tetragonal Ga5P2As2Sb [I-4m2], +3.6% biaxial strain in the (001) plane / DFT (PBEsol) (remark: doubtful: the gap is so narrow that the bands may be inverted) / mh* (harmonic average over directions): 0.051 m_e
rhombohedral BaSc2SnO6 [R32] / DFT (PBE) (remark: doubtful) / mh* (harmonic average over directions): 1.871 m_e
monoclinic WMoO6 [Pm], +3% biaxial strain in the (001) plane, other dimensions held / revPBE (remark: doubtful) / mh* (harmonic average over directions): 1.930 m_e
orthorhombic NaMg [Pmmn] / DFT (PBEsol) / cell volume per atom: 27.1 Å3/atom
monoclinic Ca2SiO4 [P2_1/c], -4.5% uniaxial strain along [100] / DFT (PBEsol) / E_strain: 9.899 meV/atom / tension-positive uniaxial stress: -4.940 GPa
PbTiCl3I3, freestanding sheet, +0.8% biaxial strain in its plane / HSEsol / calculated bandgap energy: 2.27 eV
hexagonal ZnS [P6_3mc] / DFT (PBEsol) / a-axis length: 3.788 Å / lattice parameter c: 49.52 Å / calculated density: 4.207 g cm⁻³ / average nearest-neighbour interatomic distance: 2.320 Å / shortest bond length from Zn to its first coordination sphere: 2.319 Å / d_max from Zn to its first coordination shell: 2.324 Å; vs experiment: a = 3.82, c = 50.08 Å (16-layer polytype, diffraction); ZnS (α, P63mc): density 3.98 g/cm³ (300 K)
KScSn2O6 [Pmm2], +0.75% biaxial strain in the (010) plane / DFT (PBE) / a-axis length: 3.476 Å / lattice parameter b: 7.786 Å / lattice parameter c: 5.251 Å / calculated density: 4.878 g cm⁻³ / average nearest-neighbour interatomic distance: 2.102 Å / shortest bond length from Sn to its first coordination sphere: 1.992 Å
monoclinic Cs4Ti2S5 [Cm] / DFT (PBEsol) (remark: doubtful) / conduction-band effective mass: 7.61 m_e
tetragonal PbSnO2 [P4mm] / HSE06@PBE / calculated direct band gap: 2.539 eV
triclinic CuMnO2 [P-1] / DFT (PBE) / cell volume per atom: 11.8 Å3/atom; vs experiment: CuMnO2 (C2/m): volume 11.38 Å³/atom (diffraction)
PbZnTe2 [R3m] / DFT (PBE) / calculated density: 5.784 g cm⁻³ / average nearest-neighbour interatomic distance: 2.802 Å / a-axis length: 4.443 Å / lattice parameter c: 26.59 Å / mean bond length between the Pb site and its 4 nearest neighbours: 3.201 Å
trigonal Sn4GeSe10 [P-3m1], +2.4% uniaxial strain along [1-100], other dimensions held / MACE-MPA-0+D3(BJ) (machine-learned potential) / E_strain: 3.900 meV/atom / tension-positive uniaxial stress: 2.029 GPa
cubic SnTe, +2% biaxial strain in the (110) plane / PET-MAD-S 1.6 (machine-learned potential) / E_strain: 5.541 meV/atom / direction-averaged in-plane stress σip (positive for tension): 1.338 GPa
orthorhombic TaSbO5 [Pmc2_1] / DFT (PBEsol) (remark: without LO-TO splitting) / highest Γ-point phonon frequency: 971 cm-1
Ba3Ca [Pm-3m] / PET-OMAD-S (machine-learned potential) / relative energy vs. the P63/mmc polymorph: -1.53 meV/atom